HfZrGe$_{2}$O$_{8}$ [I$\bar{4}$, #82], substitutional Si impurity at the Ge site (Si$_{Ge}$) (site 2 of 2), 1 out of 4 / r2SCAN / calculated maximum gap around the Fermi energy 4.773 eV / calculated energy gap between occupied and unoccupied states 4.773 eV
GeBi$_{2}$Se$_{2}$Te$_{2}$ [R3m, #160], two-dimensional (2D) nanosheet, 1L / rev-vdW-DF2 / enthalpy of formation -0.17 eV/atom
SnSiO$_{4}$ [P$\bar{4}$2$_{1}$m, #113], (100) surface, film thickness 6.8 Å / LDA (remark: doubtful: it includes the strain energy of another functional's geometry) / surface energy 1.46 J m-2
Hf$_{3}$S$_{5}$Se [R3, #146], two-dimensional (2D) nanosheet, layer count 3 / PBEsol / directionally averaged hole effective mass (harmonic mean) 0.242 m0
MgZnO2 [P-4m2] / PBEsol / length of lattice vector a 3.248 Å / unit-cell edge length c 4.482 Å
MoSeTe [P$\bar{3}$m1, #164], two-dimensional (2D) nanosheet, layer count 3 / PBE+D3(BJ) (remark: doubtful) / E$_{vac}$ − E$_{CBM}$ 4.39 eV
HfPtSSe$_{3}$ [Pm, #6], two-dimensional (2D) nanosheet, layer count 2 / HSEsol / calculated E$_{gap}$ 0.97 eV
CsRbSnI6 [F-43m] / PBEsol / enthalpy of formation -1.10 eV/atom
Li$_{2}$CuVS$_{4}$ [P$\bar{4}$2m, #111] / PET-OMAD-S (machine-learned potential) (remark: doubtful: the cell and its end members may not have kept one structure) / ΔH$_{mix}$ relative to Cu$_{3}$VS$_{4}$ (P$\bar{4}$3m) and Li$_{3}$VS$_{4}$ (P$\bar{4}$3m) -6.100 meV per atom
rock-salt KCl [Fm-3m], (110) surface, 13.5 Å film / PBE / surface energy 0.25 J m-2; vs expt.: KCl (Fm-3m): mean surface energy 0.11 J/m² (298 K)
vacancy-ordered double perovskite Cs2SnBr6 [Fm-3m] / PBEsol / volumetric mass density 4.548 g cm⁻³ / mean nearest-neighbour distance 2.890 Å / length of lattice vector a 10.81 Å / mean nearest-neighbour distance of Br 2.624 Å; vs expt.: a = 10.77 Å (K2PtCl6 type)
Na$_{6}$O$_{2}$BrCl [Fm$\bar{3}$m, #225], neutral Br-site vacancy (V$_{Br}$), supercell of 40 atoms / PBEsol (remark: doubtful) / total spin moment m$_{s}$ of the cell 0.151 μ_B / max. atomic spin moment m$_{s}$ 0.002 μ_B
lonsdaleite Ge, (11$\bar{2}$0) surface, 8.0 Å slab, dangling bonds saturated with H / HSE06 / calculated minimum direct band gap 2.371 eV
Cs$_{2}$PbSnI$_{6}$ [P4/mmm, #123] / SevenNet-l3i5 (machine-learned potential) / mean atomic volume 51.0 Å^3/atom
HfGe$_{2}$SiO$_{8}$ [Cmmm, #65] / PBE (remark: doubtful: it includes the strain energy of another functional's geometry) / enthalpy of formation -2.19 eV/atom
CdHgTe$_{2}$ [R3m, #160], neutral Hg-site vacancy (V$_{Hg}$), 28-atom cell, chemical potentials of the pure elements / PBEsol / formation energy 1.79 eV
HfZr4N5 [R-3m] / r2SCAN / density of states N(E) averaged over approximately E$_{F}$ ± 0.4 eV 0.312 states/eV per atom
TeSe [C2, #5], (100) surface, film thickness 22.3 Å / HSE06@PBE / valence band maximum below the vacuum level 5.30 eV
GaAl$_{2}$P$_{3}$ [Imm2, #44], (100) surface, film thickness 7.7 Å / HSE06@PBE / calculated minimum direct band gap 2.378 eV
GaAl$_{5}$N$_{6}$ [P31m, #157], (10$\bar{1}$0) surface, film thickness 9.4 Å / HSE06@PBE / calculated E$_{gap}$ 4.03 eV
Ba$_{2}$TiRuO$_{6}$ [P4/mmm, #123] / PBE (remark: doubtful) / net magnetic moment μ 0.07 μ_B/atom
Hf$_{2}$ZrNbO$_{8}$ [C222, #21] / r2SCAN (remark: doubtful: it includes the strain energy of another functional's geometry) / enthalpy of formation -3.49 eV/atom
InAlP$_{2}$ [Cm, #8] / HSE06@PBE / calculated minimum direct band gap 2.385 eV; vs expt.: Al0.5In0.5P (alloy, F-43m): smallest direct gap 2.69 eV (film, 5 K)
PdNiSi [P-62m], (10-10) surface, 15.9 Å film / r2SCAN (remark: doubtful: it includes the strain energy of another functional's geometry) / surface energy 1.89 J m-2